Computed values

## Th₃NpN₆ (#148)
DFT-r2SCAN results
remark: the magnetic order is undecided
largest site-resolved magnetic moment: 1.19 μ_B
μ_0M_s: 0.00 T
ferromagnetic stabilization energy relative to the lowest competing magnetic order: -2 meV per magnetic atom

## NaPdF₃ (#2)
DFT-HSE06 results
largest site-resolved magnetic moment: 1.45 μ_B
μ_0M_s: 0.00 T
ferromagnetic stabilization energy relative to the lowest competing magnetic order: -5 meV per magnetic atom

## Sr₂As (#166)
r²SCAN+rVV10 results
remark: the magnetic order is undecided
largest site-resolved magnetic moment: 0.07 μ_B
μ_0M_s: 0.07 T
magnitude of the spin polarisation P at the Fermi energy: 39 %

## Magnéli phase V₃O₅ (#13)
r²SCAN+U results
largest site-resolved magnetic moment: 1.53 μ_B
μ_0M_s: 0.71 T
ferromagnetic stabilization energy relative to the lowest competing magnetic order: 9 meV per magnetic atom
lab value: ordered moment 1.05 μB (for V, 1.5 K, neutron powder diffraction)

## Y₁₂Ni₆Zn (#204)
DFT-r2SCAN results
remark: the magnetic order is undecided
largest site-resolved magnetic moment: 0.06 μ_B
μ_0M_s: 0.05 T
magnitude of the spin polarisation P at the Fermi energy: 3 %

## BaMo₂O₃(PO₄)(P₂O₇) (#9)
r²SCAN+U results
remark: the magnetic order is undecided
largest site-resolved magnetic moment: 0.40 μ_B
μ_0M_s: 0.04 T
ferromagnetic stabilization energy relative to the lowest competing magnetic order: -1 meV per magnetic atom

## SrNb₅Se₈ (#12)
DFT-r2SCAN results
remark: the magnetic order is undecided
largest site-resolved magnetic moment: 0.18 μ_B
μ_0M_s: 0.00 T
magnitude of the spin polarisation P at the Fermi energy: 0.00 %
ferromagnetic stabilization energy relative to the lowest competing magnetic order: 0.0 meV per magnetic atom

## CoTi₂O₂(PO₄)₂ (#14)
r²SCAN+U results
remark: the magnetic order is undecided
largest site-resolved magnetic moment: 2.63 μ_B
μ_0M_s: 0.20 T
ferromagnetic stabilization energy relative to the lowest competing magnetic order: 0.0 meV per magnetic atom